Computed values

HSE06 gives Au2NiSn in P4/mmm, no. 123 a volume of 17.4 Å³/atom.
r2SCAN+D3(BJ) predicts that SnI2O3S2 in P3121, no. 152 has a volume of 25.7 Å³/atom.
HSE06+D3 gives C3H12AlN in R3m, no. 160 (remark: doubtful: two programs disagree under rVV10) a volume of 9.4 Å³/atom.
r2SCAN+rVV10 gives Cr3MnSe8 in R-3m (-4.5% biaxial strain in the (0001) plane) a volume of 20.3 Å³/atom.
PBEsol predicts that CsK2MnSe4 in I-42m (spins parallel) has a volume of 35.4 Å³/atom.
MACE-MPA-0 (machine-learned potential) predicts that Ta3Hf4 in I4/mmm, no. 139 has a volume of 20.5 Å³/atom.
PBEsol gives Rh6CuNiAl4 in I4/mmm, no. 139 ((001) biaxial strain, ε = +1.2%) a volume of 13.0 Å³/atom.
LDA predicts that ScBiSe3 in P21/m has a volume of 26.2 Å³/atom.
PBEsol gives SrSi6 in P4/mmm, no. 123 a volume of 18.8 Å³/atom.
r2SCAN predicts that Zr3NbIn2C2 in P3m1, no. 156 has a volume of 17.7 Å³/atom.
r2SCAN predicts that LaCu2AsP in Cmcm, no. 63 has a volume of 17.9 Å³/atom.
r2SCAN predicts that CaIrIn2 in Cmcm, no. 63 has a volume of 22.5 Å³/atom.
PET-OMat-S (machine-learned potential) predicts that Sr3MnN3 in P63/m, no. 176 has a volume of 19.5 Å³/atom.
SevenNet-l3i5 (machine-learned potential) predicts that Ag4SbBi in F-43m has a volume of 21.5 Å³/atom.
PET-MAD-S 1.6 (machine-learned potential) gives Fr2NiF6 in Fm-3m, no. 225 ((001) biaxial strain, ε = -0.75%) a volume of 19.9 Å³/atom.
r2SCAN predicts that AlGa4NP4 in P1, no. 1 ((001) biaxial strain, ε = -2.4%) has a volume of 17.5 Å³/atom.
PET-MAD-S 1.6 (machine-learned potential) predicts that chalcopyrite CuBS2 has a volume of 14.1 Å³/atom.
HSE06+D3 gives C4H4Cl2HgN2O in P21/c, no. 14 (at 4.5 gigapascals) a volume of 11.3 Å³/atom. Experiment gives C4H4Cl2HgN2O (P21/c) at ambient pressure a volume of 13.60 Å³/atom (295 K, diffraction).
SOGGA predicts that TiCuNi3Al in Amm2 has a volume of 11.8 Å³/atom.
r2SCAN predicts that Sn2C9Si5 in R3m, no. 160 has a volume of 11.4 Å³/atom.
HSE06 gives Cu2PbTe3 in Imm2, no. 44 a volume of 29.9 Å³/atom.
PBEsol gives K2TlScCl6 in P4/mmm, no. 123 a volume of 32.0 Å³/atom.
rVV10 predicts that C9H6FeO8 in P-1, no. 2 (at 1.5 gigapascals) has a volume of 10.5 Å³/atom. Measurements on C9H6FeO8 (P-1) at ambient pressure find a volume of 11.81 Å³/atom (100 K, diffraction).
PBEsol gives Ge2SnTe4 in C2/m, no. 12 ((001) biaxial strain, ε = -1.6%) a volume of 28.5 Å³/atom.
PBEsol predicts that Ruddlesden-Popper Ba2ZrO4 in I4/mmm, no. 139 (uniaxially strained by +2% along [001]) has a volume of 16.8 Å³/atom. As measured, unstrained Ba2ZrO4 (I4/mmm) has a volume of 17.16 Å³/atom (diffraction).
PBEsol gives InLaS2 in R-3m a volume of 26.7 Å³/atom.
PBEsol predicts that BaLaFeTaO6 in I-4 (-1.6% uniaxial strain along [100]) has a volume of 12.8 Å³/atom.
rev-vdW-DF2 gives SbInSeTe2 in R3m, no. 160 a volume of 30.1 Å³/atom.
PBEsol gives Sc3N in R-3c (-0.5% biaxial strain in the (10-10) plane) a volume of 17.4 Å³/atom.
r2SCAN predicts that Ba3Au4In2 in C2/m, no. 12 (uniaxially strained by -2.4% along [010]) has a volume of 29.5 Å³/atom.
rev-vdW-DF2 predicts that Au2CuSn in Fm-3m, no. 225 (at 2 gigapascals) has a volume of 18.1 Å³/atom.
r2SCAN predicts that ZrTi2PtSi4 in Pm (-0.8% biaxial strain in the (001) plane) has a volume of 16.0 Å³/atom.